In2Al5As6Bi in R3m by PET-OMAD-S (machine-learned potential) → c44 23.11 GPa, ν_H 0.307, isotropic aggregate V_P 4.399 km/s, polycrystalline transverse sound velocity 2.324 km/s, Debye temperature derived from elastic moduli 263.4 K
AgAuMg2 in I-4m2 by PET-OMAD-S (machine-learned potential) → atomic volume 17.3 Å³/atom
TiGeSi in Cmmm by HSE06 → mean density of states in a window of roughly ±0.2 eV centred on E_F 0.487 states/eV per atom
tungstia in P2_1/c by LDA (remark: doubtful: it includes the strain energy of another functional's geometry) → enthalpy of formation -2.53 eV per atom [expt.: WO3 (monoclinic, P21/c): formation enthalpy -842.7 kJ/mol (298 K)]
CdSn2ZnO4 in Pm by LDA → Debye temperature derived from elastic moduli 297.6 K
Pb2CdBeP4 in I-4, in the unit cell of BeCdSn2P4 by r2SCAN → calculated direct band gap 0.246 eV
La2CoIrGe2 in P-4m2 by r²SCAN+rVV10 → atomic volume 21.3 Å³/atom
Cu2SnBr6 in R-3, at 4 GPa by DD-RSH-CAM → calculated direct band gap 2.762 eV
Ga2La2TeSe3 in Pm by PBEsol → enthalpy of formation -1.34 eV per atom
Cd2GeSn3Se6 in C2/m by r2SCAN → theoretical density 6.244 g/cc, average distance from each atom to its closest neighbor 2.917 Å, unit cell dimension a 13.06 Å, cell length b 5.850 Å, unit cell dimension c 8.272 Å, cell angle beta (conventional cell) 108.4 deg
ZnAuLaCa in F-43m by AM05 (remark: without LO-TO splitting) → top zone-centre optical mode 194 1/cm
MgSe in P42/mnm by r2SCAN → unit cell dimension a 7.154 Å, unit cell dimension c 4.264 Å, theoretical density 3.143 g/cc, average distance from each atom to its closest neighbor 2.551 Å, d_min(Mg–first shell) 2.551 Å, d_max from Mg to its first coordination shell 2.589 Å [expt.: MgSe (phase not stated): density 4.21 g/cm³]
SiH3I in Pmn21, on the lattice of SiH3Br by HSE06+D3 → calculated direct band gap 4.703 eV
Cd2ZnSe2Te in I-4m2 by Stillinger-Weber (force field) → Voigt–Reuss–Hill shear modulus 23.90 GPa, Young's modulus (Voigt–Reuss–Hill average) 62.14 GPa, c11 85.57 GPa, c12 30.55 GPa, c13 39.06 GPa, c33 77.86 GPa
ScK2CsP2O8 in P-3m1 by r2SCAN → unit cell dimension a 5.507 Å, unit cell dimension c 7.863 Å, theoretical density 3.586 g/cc, average distance from each atom to its closest neighbor 1.864 Å, d_min(Sc–first shell) 2.097 Å, d_max from Sc to its first coordination shell 2.097 Å [expt.: a = 5.484, c = 7.916 Å (293 K, diffraction)]
AlFeCo2 in Fm-3m, -3.6% [001] uniaxial strain by PBEsol+DMFT → long-time d-shell moment in the paramagnet (maximum over sites) 2.507 μB, max. instantaneous d moment 2.733 μB